DFT results

With DFT-PBEsol, we obtain for Ca₂CuAuO₄ in P4/mmm, tetragonal a bulk elastic modulus of 98 GPa. In experiments on unstrained Co0.25Pt0.75 (Pm-3m), the saturation moment per atom is 0.7 μB. With DFT-r2SCAN, we obtain for CoPt₃ in C2/m, monoclinic (biaxially strained by +3.6% in the (001) plane) a magnetization M of 0.80 μB per atom. With MACE-MPA-0+D3(BJ) (machine-learned potential), we obtain for ordered In₀.₇₅Ga₀.₂₅Se in R3m, rhombohedral (-1.6% [112̄0] uniaxial strain) (remark: without LO-TO splitting) a highest optical phonon frequency at Γ of 255 cm-1. With DFT-r2SCAN, we obtain for Cd₅SSe₂Te₂ in R3m, rhombohedral a frequency of the lowest Γ-point optical mode (negative values denote imaginary frequencies) of 18.56 cm-1. Calculations on Mg4Cd3O7 in I4/mmm with DFT-PBEsol yield a formation energy of -2.00 eV/atom. With SOGGA, we obtain for BaSrSb in P4/nmm a theoretical energy gap of 0.00 eV. Calculations on Zn₃CdAs₄P₄ in P1, triclinic with r²SCAN+rVV10 yield a mean atomic volume of 20.5 Å^3/atom. Calculations on MnPt3Ga2 in P-3m1 with DFT-r2SCAN (remark: not the ground state) yield a magnetization M of 0.71 μB per atom. With DFT-PBEsol, we obtain for ZrWN in P31m, trigonal (lattice parameters set to TiWN values) a phonon contribution to the basal-plane electrical resistivity at 300 K of 24.18 micro-ohm cm, a ρc (phonon-limited, 300 K) of 16.71 micro-ohm cm, an electron-phonon coupling parameter of 0.305 and a 300 K electron mean free path of 7.903 nm. With N12, we obtain for Ti₂Sn in I4/mmm, tetragonal a formation energy of -0.44 eV/atom. With DFT (LDA), we obtain for Cu₃AsSe₄ in P4̄3m, cubic a density of states N(E) averaged over approximately EF ± 0.2 eV of 0.383 states/eV per atom. Calculations on Sc₂ZrPt₃ in Immm, orthorhombic with BEEF-vdW yield a density of states N(E) averaged over approximately EF ± 0.4 eV of 0.552 states/eV per atom. With HSE12, we obtain for Mn₄Fe₂Si₃Ge₃ in Imm2, orthorhombic (remark: doubtful: it includes the strain energy of another functional's geometry) an enthalpy of mixing ΔH_mix from the Cmmm end members Mn₂FeGe₃ and Mn₂FeSi₃ of 31.83 meV per atom. Calculations on CsRbAu2F8 in Imm2 with SevenNet-0 (machine-learned potential) yield a formation energy of -1.73 eV/atom. Calculations on Ta₄Nb₄MnFe in Cmmm, orthorhombic (+1.6% [010] uniaxial strain) with MACE-MPA-0 (machine-learned potential) yield an E_strain of 2.816 meV per atom and a stress along the uniaxial loading direction (positive for tension) of 3.438 GPa. Calculations on Mo₆CuAl in Pm3̄, cubic with DFT-r2SCAN yield a mean atomic volume of 14.9 Å^3/atom. Calculations on Zr₄CN₃ in R3̄m, rhombohedral ([0001], [11̄00] shear strain component = +4.5%) with DFT-HSE06 yield a density of states N(E) averaged over approximately EF ± 0.2 eV of 0.248 states/eV per atom, an E_strain of 14.52 meV per atom and a shear stress of 8.469 GPa. Calculations on InScTi₂Ag₂ in I4mm, tetragonal with DFT-HSE06 yield a theoretical energy gap of 0.00 eV. Calculations on CaMg₂CdO₄ in Cmmm, orthorhombic with MACE-MPA-0 (machine-learned potential) yield a mean atomic volume of 12.0 Å^3/atom. With r²SCAN+SOC, we obtain for Y₃AsTe₂ in P3̄m1, trigonal (biaxially strained by -0.75% in the (0001) plane) a mean atomic volume of 27.5 Å^3/atom. Calculations on ZrTi₂Si₂ in P4/mbm, tetragonal with DFT-r2SCAN yield a resistivity ρ at 300 K of 25.7 micro-ohm cm. Calculations on HgPb₂Sn₂Te₅ in Imm2, orthorhombic with DFT-r2SCAN yield a formation energy of -0.30 eV/atom. Calculations on Pt₃Cu in P4/mmm, tetragonal with DFT-PBEsol yield a mean atomic volume of 14.2 Å^3/atom. With DFT-r2SCAN, we obtain for Na₂InAlSeS₃ in P1, triclinic an electron band mass of 0.32 mₑ. With DFT-r2SCAN, we obtain for Al₃PSb₂ in I4̄m2, tetragonal (biaxially strained by -3% in the (001) plane) a unit cell dimension a of 4.077 angstrom, a lattice constant c of 18.32 angstrom, a density of 3.877 g/cm^3, an average nearest-neighbor distance of 2.517 angstrom, a shortest bond length from Al to its first coordination sphere of 2.420 angstrom and a d_max from Al to its first coordination shell of 2.616 angstrom. With HSE12s, we obtain for CoW in Pm3̄m, cubic (remark: not the ground state) a mean atomic volume of 13.7 Å^3/atom. With DFT-PBEsol, we obtain for InAl₂N₃ in P3m1, trigonal (biaxially strained by +2.25% in the (101̄0) plane) a mean atomic volume of 12.4 Å^3/atom. With DFT-PBEsol, we obtain for RbO₂Cl in Cmcm, orthorhombic (lattice parameters set to CsO₂Cl values) a mean high-frequency relative permittivity of 2.385 and a static refractive index n(0) averaged over directions of 1.544. Calculations on HfZrMoCu in F4̄3m, cubic (lattice parameters set to HfZrMoIr values) with PET-OMat-S (machine-learned potential) yield a frequency of the lowest Γ-point optical mode (negative values denote imaginary frequencies) of 148.2 cm-1. Calculations on Sb3AlNAs3 in Cm (+3% biaxial strain in the (001) plane, other dimensions held) with DFT-r2SCAN (remark: doubtful: it relaxed to a cell whose proportions differ from the given one's by over 8%) yield a theoretical energy gap of 0.28 eV. Calculations on Al₄CN₂O in I4̄2m, tetragonal (P = 9 GPa) with DFT-PBEsol (remark: without LO-TO splitting) yield a highest optical phonon frequency at Γ of 860 cm-1. Experimentally, CdCN2 (R-3m) has a = 3.532, c = 14.555 Å (diffraction). With DFT-HSE06, we obtain for CdCN₂ in R3̄m, rhombohedral a unit cell dimension a of 3.578 angstrom, a lattice constant c of 14.53 angstrom, a density of 4.715 g/cm^3 and an average nearest-neighbor distance of 1.516 angstrom.